WRuO4 (P-6m2) by PBE+D3(BJ) -> magnetization M 0.13 μB per atom
SiO2 (Cmcm), +1% biaxial strain in the (100) plane by PBEsol -> average electron effective mass 0.61 m₀ [measured: SiO2 (amorphous): electron mass 0.5 m_e (film, tunnelling effective mass, thermally grown thin oxide, Fowler-Nordheim tunnelling)]
Ti2ZrC3 (I4/mmm) by rSCAN -> D(E) averaged from about 0.2 eV below to about 0.2 eV above E$_{F}$ 0.124 states/eV per atom
rhombohedral SnMgN$_{2}$ (R3m, no. 160) by PET-MAD-S 1.6 (machine-learned potential) -> volume per atom 14.1 Å³ per atom
InN, under 3 GPa pressure by PET-MAD-S 1.6 (machine-learned potential) (remark: without LO-TO splitting) -> top zone-centre optical mode 587 cm^-1 [measured: InN (F-43m): highest zone-centre phonon 457 cm⁻¹ (film, Raman scattering)]
monoclinic Cd$_{2}$SO$_{4}$ (P2/c, no. 13) by HSE06@PBE -> calculated minimum direct energy gap 3.281 eV
GeSi7 (Pmm2) by PBE -> volume per atom 20.8 Å³ per atom
trigonal Cd$_{3}$S$_{2}$Te (P3m1, no. 156), -1% (0001) biaxial strain by Stillinger-Weber (force field) -> volume per atom 27.2 Å³ per atom
rhombohedral Al$_{2}$In$_{2}$PAs$_{3}$ (R3m, no. 160) by PBEsol -> volume per atom 24.8 Å³ per atom
hexagonal VN (P6$_{3}$/mmc, no. 194) by PBEsol -> heat of formation -1.31 eV per atom [measured: VN (Fm-3m): formation enthalpy -52 kcal/mol (298 K)]
orthorhombic ZrHfO$_{4}$ (Pmmn, no. 59), (001)-plane biaxial strain: +1.6%, cell clamped out of plane by MACE-MPA-0 (machine-learned potential) -> strain energy per atom 10.00 meV/atom, mean in-plane stress (negative in compression) 8.424 GPa
monoclinic AlRbPBr (Cc, no. 9), +0.5% (100) biaxial strain by r²SCAN (remark: doubtful) -> reciprocal of the direction-averaged inverse hole effective mass 2.236 m₀
rhombohedral Mn$_{3}$Mg$_{2}$LiO$_{8}$ (R3m, no. 160), under 5 GPa pressure by PBEsol -> D(E) averaged from about 0.4 eV below to about 0.4 eV above E$_{F}$ 0.209 states/eV per atom, spin polarization near the Fermi level -91.99 %, maximum site-projected spin moment 2.478 μB
orthorhombic Sn$_{2}$ScKO$_{6}$ (Amm2, no. 38) by SevenNet-l3i5 (machine-learned potential) -> bulk modulus B$_{0}$ 119 GPa
monoclinic Al$_{2}$Ga$_{2}$P$_{3}$As (Cm, no. 8), +1.5% [001] uniaxial strain by HSE06@PBE -> calculated minimum direct energy gap 1.840 eV
PbBi2Se4, sheet, +1% uniaxial strain in its plane, at right angles to a shortest lattice vector by PBEsol -> ionization energy 5.92 eV
orthorhombic Ti$_{2}$SnSr$_{3}$O$_{9}$ (Cmmm, no. 65), +0.8% (001) biaxial strain by PBEsol -> calculated energy band gap 2.38 eV
tetragonal TaAlO$_{4}$ (I-4m2, no. 119) by r²SCAN -> volume per atom 11.4 Å³ per atom [measured: TaAlO4 (C2/m): volume 11.73 Å³/atom (diffraction)]
orthorhombic RuNbO$_{4}$ (Cmmm, no. 65) by r²SCAN -> cell parameter a 6.508 Å, unit-cell parameter b 6.606 Å, cell parameter along the c axis 3.126 Å, calculated density 6.375 g/cm^3, nearest-neighbor distance averaged over all atoms 2.000 Å, d$_{min}$(O–first shell) 1.985 Å
tetragonal InScYN$_{3}$ (I4mm, no. 107), +2% (100) biaxial strain by GW (G0W0 from PBEsol) -> calculated energy band gap 1.32 eV
hexagonal GaInS$_{2}$ (P-6m2, no. 187) by HSE06 -> calculated minimum direct energy gap 1.950 eV
orthorhombic SnCu$_{3}$Ag$_{3}$Sb (Pmm2, no. 25) by PET-OMat-S (machine-learned potential) -> heat of formation 0.08 eV per atom
orthorhombic NbTaAsP (Imm2, no. 44), -2.4% (010) biaxial strain by LDA -> D(E) averaged from about 0.2 eV below to about 0.2 eV above E$_{F}$ 0.158 states/eV per atom, average Fermi velocity 3.806 10⁵ m/s
cubic TiSrO$_{3}$ (Pm-3m, no. 221), +0.8% (110) biaxial strain by PBEsol -> volume per atom 12.0 Å³ per atom [measured: unstrained TiSrO3 (Pm-3m): volume 11.91 Å³/atom (diffraction)]